Simulation summary

Calculations on Pb6S5Se(10-10) (#164) (slab thickness = 7.4 Å) with PBEsol yield an ionization energy of 5.15 eV. With LDA, we obtain for the (111) surface of vacancy-ordered double perovskite Cs2SnCl6 (Fm-3m) (17.9 Å film) an ionization energy of 6.90 eV. With rev-vdW-DF2, we obtain for a 2D sheet of ordered GeS0.5Se0.5 (#26) (thickness 1 layer) an ionization energy of 4.79 eV. Experiment gives GeS0.5Se0.5 (alloy, Pnma) an ionisation energy of 5.6 eV (XPS). Calculations on the (100) surface of matlockite PbFCl (P4/nmm) (8.0 Å film) with LDA yield an ionization energy of 6.83 eV. Calculations on the (100) surface of HfSiO4 (Pmn21) (7.5 Å film) with HSE06@PBE yield an ionization energy of 7.43 eV. Calculations on a 2D sheet of MgH4ZnO4 (#10) (2 ML) with r2SCAN+D3(BJ) yield an ionization energy of 4.11 eV. Calculations on the (001) surface of high-temperature clinoenstatite (MgSiO3) (C2/c) (7.4 Å film) with PBEsol yield an ionization energy of 5.93 eV. With rev-vdW-DF2, we obtain for a sheet of BaSnF4 (P4/nmm) (1 layer) an ionization energy of 5.77 eV. With RPBE, we obtain for a (100) slab of lithium lutetium chloride Li2LuCl5 (#87) (slab thickness = 4.0 Å) an ionization energy of 6.44 eV. Calculations on a (11-20) slab of magnesium beryllium oxide MgBeO2 (#156) (slab thickness = 13.5 Å) with LDA yield an ionization energy of 5.52 eV. With PBE, we obtain for the (11-20) surface of wurtzite CdS (P63mc) (6.3 Å film) an ionization energy of 6.08 eV. Experiment gives CdS (P63mc) an ionisation energy of 7.26 eV (photoemission). With PBE0@PBE, we obtain for a (110) slab of magnesium oxide MgO (#225) (slab thickness = 13.4 Å) an ionization energy of 6.37 eV. In experiments on MgO (Fm-3m), the ionisation energy is 6.7 eV (MIES). Calculations on a (100) film of HfO2 (about 8 Å thick) with HSE06@PBE yield an ionization energy of 8.40 eV. Calculations on a (010) slab of tantalum niobium selenide TaNbSe3 (#11) (slab thickness = 5.2 Å) with PBE yield an ionization energy of 4.68 eV. With LDA, we obtain for ZnCd2SeTe2(010) (#44) (slab thickness = 8.8 Å) an ionization energy of 5.43 eV. With LDA, we obtain for the (001) surface of rock-salt YN (Fm-3m) (7.3 Å film) an ionization energy of 3.47 eV.